Calculated properties

[r2SCAN] LiSbN2 in R-3m: average volume per atom = 11.1 Å³ per atom
[r2SCAN+U] CuCd4O5 in C2/c: average volume per atom = 12.5 Å³ per atom
[r2SCAN+U] CoGaNbO6 in Pna21: average volume per atom = 9.9 Å³ per atom
[r2SCAN] GdCo3B2 in P6/mmm: average volume per atom = 10.8 Å³ per atom; vs measured: volume = 11.15 Å³/atom (diffraction)
[r2SCAN+U] Cu5Cr2TiO8 in C2/m, no. 12: average volume per atom = 11.2 Å³ per atom
[r2SCAN] Co3ZnGa3 in Pmma, no. 51: average volume per atom = 12.9 Å³ per atom
[HSEsol] Rb2ZnSb2Te5 in Pnnm: average volume per atom = 35.9 Å³ per atom
[r2SCAN+U] Fe2TiO5 in C2/c, no. 15: average volume per atom = 10.5 Å³ per atom; vs measured: volume = 10.43 Å³/atom (diffraction)
[r2SCAN] CsRbAu2 in Amm2: average volume per atom = 38.2 Å³ per atom
[r2SCAN] SrAgNbO4 in Cc, no. 9: average volume per atom = 14.8 Å³ per atom
[r2SCAN] BaMn2O4 in I41/a: average volume per atom = 13.8 Å³ per atom
[r2SCAN] Zr2TiO6 in P21/c, no. 14: average volume per atom = 11.3 Å³ per atom
[r2SCAN+rVV10] LaBiO2 in P-1, no. 2: average volume per atom = 21.2 Å³ per atom
[r2SCAN] LaFe2Co11 in P4/mbm, no. 127: average volume per atom = 12.8 Å³ per atom
[r2SCAN] FeScGaAlN4 in P21, no. 4: average volume per atom = 11.8 Å³ per atom
[r2SCAN+rVV10] Y2PtSe5 in C2/m, no. 12: average volume per atom = 27.2 Å³ per atom
[r2SCAN] SrGaS3 in C2/c, no. 15: average volume per atom = 23.7 Å³ per atom
[r2SCAN] Sc3NiC4 in Immm, no. 71: average volume per atom = 11.1 Å³ per atom
[r2SCAN+rVV10] CoPt2Te4 in P-3m1: average volume per atom = 23.1 Å³ per atom
[r2SCAN] Ruddlesden-Popper SrLa2Al2O7: average volume per atom = 12.1 Å³ per atom
[r2SCAN] TlYNbO2 in P-3m1, no. 164: average volume per atom = 19.1 Å³ per atom
[r2SCAN] InMo3N5 in P3m1, no. 156: average volume per atom = 11.0 Å³ per atom
[r2SCAN] YTiRh2H12 in R-3m, no. 166: average volume per atom = 7.4 Å³ per atom
[r2SCAN+rVV10] Fr5BiH2 in I4/mcm: average volume per atom = 44.0 Å³ per atom
[r2SCAN+rVV10] CoRu2S6 in P63/mcm, no. 193: average volume per atom = 16.5 Å³ per atom
[r2SCAN] Au2RuO5 in Cmmm, no. 65: average volume per atom = 14.7 Å³ per atom
[r2SCAN] AlB4O7(OH) in Pmmn: average volume per atom = 6.9 Å³ per atom
[r2SCAN] Co3Pd9Te8 in C2, no. 5: average volume per atom = 21.0 Å³ per atom
[r2SCAN+rVV10] FeScSe3 in Cmme: average volume per atom = 23.3 Å³ per atom
[r2SCAN] Dy2MoO5 in P2/m, no. 10: average volume per atom = 13.1 Å³ per atom
[r2SCAN+rVV10] CuAuTa2Se5 in Cmcm, no. 63: average volume per atom = 23.2 Å³ per atom
[r2SCAN] In2RuO6 in P42/mnm, no. 136: average volume per atom = 12.2 Å³ per atom